Calculated properties

barium lithium copper oxide BaLiCuO2 (Imma), (1+1) SL by PBEsol -> atomic volume 16 Å^3/atom
B1 ZrC by PBEsol -> atomic volume 13 Å^3/atom; vs lab value: volume 12.98 Å³/atom (298 K, diffraction)
FePt4Pd3 intermetallic (I4/mmm) by PBEsol -> atomic volume 14 Å^3/atom
tin lead telluride SnPbTe2 (P4/mmm), (3+3) SL by HSE06 -> atomic volume 33 Å^3/atom